Calculated properties

[revTPSS] tungsten molybdenum telluride (WMoTe4) (P-6m2, #187), neutral native W interstitial (W_i), 24 atoms per supercell, pure elements as reference (remark: doubtful: it includes the strain energy of another functional's geometry): ΔEf = 2.63 eV
[rigid-ion Morse (force field)] Ba2SrZrTi2O9 (P-3m1) (remark: doubtful: the cell and its end members may not have kept one structure): formation energy referenced to the P-3m1 phases of Ba3ZrTi2O9 and Sr3ZrTi2O9 = 0.478 meV atom⁻¹
[PBE] calcium lead fluoride (Ca3PbF8) (Pm-3m, #221), neutral F-site vacancy (VF), 24 atoms per supercell, pure elements as reference: ΔEf = 5.71 eV
[RPBE] MgZnO2 (C2/m), (010) surface, 6.0 Å film (remark: doubtful: it includes the strain energy of another functional's geometry): surface energy γ = 1.78 J m-2
[PBEsol] rutile GeO2 (P42/mnm), (001) surface, 8.7 Å film: E_vac − E_CBM = 6.44 eV
[PBE+D3(BJ)] MoVS3Te (Pm), sheet, 2 layers (remark: doubtful: the average over energy may be far from the value at the Fermi level itself, and can even change the other way): density of electronic states g(E) within roughly 0.2 eV on either side of the Fermi level = 0.654 states/eV per atom
[SevenNet-l3i5 (machine-learned potential)] scandium aluminate (R-3, #148) (remark: without LO-TO splitting): highest-frequency Γ mode without LO–TO splitting = 669 cm^-1
[r2SCAN] Ga5P2As3 (Imm2, #44), (100) slab, 5.9 Å thick film: E_vac − E_CBM = 4.83 eV
[CHGNet 0.3.0 (machine-learned potential)] hafnium tungsten oxide (HfWO4) (Cmmm, #65) (remark: doubtful: it relaxed to a cell whose proportions differ from the given one's by over 8%; without LO-TO splitting): highest-frequency Γ mode without LO–TO splitting = 632 cm^-1
[PW91] Sn2Ge2Se3S5, ultrathin sheet: hole eff. mass (directional harmonic avg.) = 0.366 m₀
[HSE06@PBE] Na2ZnGeO4 (C2221): calculated smallest valence-to-conduction band gap at the same k-point = 4.561 eV
[PBEsol] WMoN2 (P3m1) (remark: without LO-TO splitting): highest-frequency Γ mode without LO–TO splitting = 741 cm^-1
[PBE+D3] Ga2SeS (P3m1), sheet, 3 layers: calculated band gap = 1.36 eV
[SevenNet-0+D3(BJ) (machine-learned potential)] SbSI (Pnma): atomic volume = 28.9 Å³ per atom; vs experimental value: volume = 29.49 Å³/atom (diffraction)
[PBE] MoSiC2 (P3m1, #156), (11-20) slab, 7.8 Å thick film: surface energy γ = 1.90 J m-2
[MACE-MPA-0 (machine-learned potential)] Cs2KScH6 (Fm-3m): formation energy = -0.36 eV per atom
[r2SCAN] BYNO (Fm-3m, #225), (110) slab, 11.9 Å thick film: E_vac − E_VBM = 5.41 eV
[PW91] AlGa3O6 (Pm) (remark: doubtful: it includes the strain energy of another functional's geometry): formation energy referenced to the R3m phases of Al2O3 and Ga2O3 = 40.80 meV atom⁻¹
[r²SCAN+rVV10] Nb2CN (Pmmn, #59), (010) slab, 8.8 Å thick film: workfunction = 3.26 eV
[PBE] gallium niobate (Cmmm, #65), (010) slab, 6.7 Å thick film (remark: doubtful: it includes the strain energy of another functional's geometry): surface energy γ = 0.07 J m-2
[PBE] Hg2P3Cl (C2/c): calculated smallest valence-to-conduction band gap at the same k-point = 1.706 eV
[r²SCAN+rVV10] RbCOF3 (P21/c): calculated widest band gap in the vicinity of the Fermi level = 7.245 eV, calculated gap between the highest occupied and lowest unoccupied levels = 7.245 eV
[PET-OMat-S (machine-learned potential)] Co2Ag (I4/mmm): wavenumber of the lowest-lying optical phonon at the Brillouin zone centre (negative if imaginary) = 110.2 cm^-1
[PBE+D4] cadmium zinc sulfide (CdZnS2) (P3m1, #156), (11-20) slab, 3.9 Å thick film: E_vac − E_CBM = 3.52 eV
[SevenNet-0 (machine-learned potential)] SnSi2Ge3 (Imm2, #44): G_VRH = 18.80 GPa, modulus of elasticity (Hill average) = 50.74 GPa, Poisson's ratio (Voigt–Reuss–Hill average) = 0.350, Vickers hardness (empirical model) = 2.839 GPa, isotropic aggregate VP = 4.244 km/s, S-wave velocity of the polycrystalline material = 2.040 km/s
[optB86b-vdW] Bi3Sb3Se4Te5, ultrathin sheet (remark: doubtful): E_vac − E_VBM = 5.25 eV
[PBEsol] hafnium cobalt nickel silicide (HfCoNiSi2) (C2/m, #12), substitutional Al impurity at the Si site (AlSi) (next to 3 Co, 1 Ni and 1 Si), 1 out of 12: substitution energy E_sub = 1.24 eV
[PBE+D3(BJ)] 2H-WSSe (P63mc), sheet, 3 layers: energy of cleavage = 0.66 J m-2
[PET-MAD-S 1.6+D3(BJ) (machine-learned potential)] Re3S4Cl (P-1, #2): wavenumber of the lowest-lying optical phonon at the Brillouin zone centre (negative if imaginary) = 61.13 cm^-1
[r2SCAN] tantalum vanadium nitride (TaVN) (P4/nmm, #129), (100) slab, 6.1 Å thick film (remark: doubtful: it includes the strain energy of another functional's geometry): surface energy γ = 3.12 J m-2
[PBEsol] lanthanum antimonide (La5Sb3) (P63/mcm, #193), neutral La-site vacancy (VLa) (5-fold site), supercell of 32 atoms, under lanthanum-rich conditions: ΔEf = 2.46 eV
[PBEsol] Na2Mn2AsSb (P4mm): lattice parameter a = 4.162 Å, lattice constant c = 7.238 Å